[HSE06 hybrid DFT] Cu2HgIn2S5 (Cm), (010) surface, 3.9 Å film: calculated smallest direct gap = 1.852 eV
[HISS] LaCsTe2 (R3m, #160), (11-20) facet, 11.7 Å thick film: calculated smallest direct gap = 2.393 eV
[HSEsol] PbCd3Se2Te2 (Amm2), (010) surface, 10.1 Å film: calculated smallest direct gap = 2.267 eV
[HSE12] CsAuF6 (R-3m), (11-20) surface, 4.0 Å film: calculated smallest direct gap = 5.311 eV
[r²SCAN+D3(BJ)] ZnCdMgSe3 (Imm2, #44): calculated smallest direct gap = 1.908 eV
[HSEsol] Cs2TeCl4Br2 (I4/mmm), (100) surface, 11.3 Å film: calculated smallest direct gap = 3.317 eV
[r²SCAN+D3(BJ)-ATM] In2PAs (Cm, #8), (010) facet, 8.5 Å thick film: calculated smallest direct gap = 1.389 eV
[HSE12s] TlCs2As (P21/m, #11), (010) facet, 7.5 Å thick film: calculated smallest direct gap = 0.858 eV
[HISS] Zn2SiF8 (C2/m, #12), (001) facet, 8.5 Å thick film: calculated smallest direct gap = 8.457 eV
[HISS+SOC] ZnNaRbS2 (C2/c, #15), (100) facet, 10.1 Å thick film: calculated smallest direct gap = 2.905 eV
[r²SCAN-L] MoAl2O6 (P42/mnm, #136): calculated smallest direct gap = 1.075 eV
[HSE06+D3(BJ)] Sn4GeS4Se6 (Cm, #8): calculated smallest direct gap = 1.106 eV, hole mass (harmonic mean over directions) = 0.480 m_e
[r2SCAN meta-GGA] SnSr2O2S2 (C2/m, #12): calculated smallest direct gap = 3.021 eV
[HSE06+D3] PtHfS3Se (Pm, #6): calculated smallest direct gap = 1.810 eV, hole mass (harmonic mean over directions) = 0.863 m_e
[DFT (PBEsol)] cesium tetrafluoroantimonate(III) (C2, #5): calculated smallest direct gap = 4.306 eV
[HSE06 hybrid DFT] ZnKP, (11-20) thin film, thickness: approx. 10 Å, indexing: ordered cell, substitution: Na for outermost K: calculated smallest direct gap = 1.925 eV
[sX-LDA] Ga5As4Sb (I-4, #82), (100) facet, 13.6 Å thick film: calculated smallest direct gap = 1.276 eV
[WC] Ga4Se3Te3 (Cm): calculated smallest direct gap = 0.655 eV
[sX-LDA] Sr2SiF8 (C2/m, #12), (001) facet, 8.7 Å thick film: calculated smallest direct gap = 7.691 eV
[r²SCAN-L] PtRb2H6 (Fm-3m, #225): calculated smallest direct gap = 4.184 eV
[rev-vdW-DF2] platinum disulfide (R-3m, #166): calculated smallest direct gap = 0.869 eV
[optB88-vdW] strontium hexafluorotitanate (Fm-3m, #225), (001) facet, 12.8 Å thick film: calculated smallest direct gap = 4.648 eV
[HSE06 hybrid DFT] MgZrNi2Bi2 (I-42d): calculated smallest direct gap = 0.339 eV
[HISS] PdBaO3 (P63mc, #186), (10-10) facet, 14.7 Å thick film: calculated smallest direct gap = 4.368 eV
[r²SCAN+D3(BJ)] delafossite copper aluminum oxide (R-3m, #166), (11-20) facet, 8.5 Å thick film: calculated smallest direct gap = 1.937 eV
[r2SCAN meta-GGA] Pb2HgBr4 (C2/m, #12): calculated smallest direct gap = 1.869 eV
[HSE06+D3] Li2PdI6 (P-31m), sheet, 2 layers: calculated smallest direct gap = 1.591 eV
[rVV10] SnPbSe2 (P4/nmm, #129), (101) facet, 8.0 Å thick film: calculated smallest direct gap = 0.716 eV
[HSE06 hybrid DFT] Zn3CdMgTe5, (010) thin film, thickness: approx. 9 Å, indexing: ordered cell, substitution: O for outermost Te: calculated smallest direct gap = 2.008 eV
[HISS] Al3GaP2As2 (P3m1, #156), (11-20) facet, 9.8 Å thick film: calculated smallest direct gap = 2.599 eV
[DFT (PBEsol)] LiBeAs (P63mc), (11-20) surface, 3.8 Å film: calculated smallest direct gap = 1.081 eV
[HSE06 hybrid DFT] ilmenite-type magnesium metagermanate (R-3, #148): calculated smallest direct gap = 6.150 eV; vs measured: MgGeO3 (Pbca): optical gap = 5.68 eV (polycrystal, 295 K, diffuse reflectance)